compound, space group, system, method, result, observed
PrCo2Ge2 (praseodymium cobalt germanide), I4/mmm, -, r²SCAN, volume per atom 17 A^3/atom, -
SrYSi4N7, P63mc, -, "PBEsol ΔSCF, scaled to measurement", position of the lowest-energy 4f-5d absorption band of trivalent cerium 2.49 eV; emission energy E_em of the 5d → 4f transition of Ce³⁺ 1.87 eV, -
Ti-Pt compound TiPt2, I4/mmm, -, r²SCAN, volume per atom 16 A^3/atom, -
Cs2NbVO6 (cesium niobium vanadium oxide), P21, -, r²SCAN, theoretical density 4.33 g cm⁻³; atomisation energy per atom 5.59 eV per atom, -
CaLu2CF4, R-3m, -, r²SCAN, mean surface energy of the equilibrium morphology 0.58 J/m2; percentage of total facet area from the dominant form in the equilibrium morphology 52 %; Wulff shape flatness 2.38; elongation of the Wulff shape 1; ECS sphericity 0.75; formation energy of a 5 nm nanoparticle -3.160 eV per atom, -
half-Heusler MgAgAs, -, (110) facet, GGA-PBE, surface energy σ 0.5 J/m2, -
TlYSe2, R-3m, -, HSE, theoretical direct band gap 2.58 eV, -
CsSnI3 (cesium tin iodide), Cmcm, -, r2SCAN+rVV10, magnetic moment per atom 0.0 μ_B/atom, -
RbBiO2 (rubidium bismuth oxide), C2/c, -, r2SCAN+rVV10, E_form -1.5 eV per atom, -
Ti5AlSb2, I4/mcm, (100) surface, r²SCAN, surface energy σ 1.6 J/m2, -
tetragonal PbTiO3, P4mm, -, r2SCAN+rVV10, volume per atom 13 A^3/atom, "volume = 12.66 Å³/atom (90 K, diffraction)"
K2Zr11NbTe8 (potassium zirconium niobium telluride), Pmma, -, r²SCAN, volume per atom 29 A^3/atom, -
+0.42%-strained Si with B concentration 7×10¹³ cm⁻³, -, -, effective-mass theory with HSE06 parameters and dopant level, E_b 35.9 meV; √⟨r²⟩ 2.93 nm, -
H|Ge1Si1|Cl at +2.5% strain with 15×10¹² electrons per cm², -, -, "LDA (rigid bands)", Stark shift of E_g -16 meV, -
Si–Si pair in GaN, -, -, "HSE06 with charge correction, and PBE+U band edges corrected to HSE06", trap energy measured from the top of the valence band 1.595 eV; emission energy 1.33 eV, -
CrB-type ThCo, -, -, GGA-PBE, E_form -0.3 eV per atom, -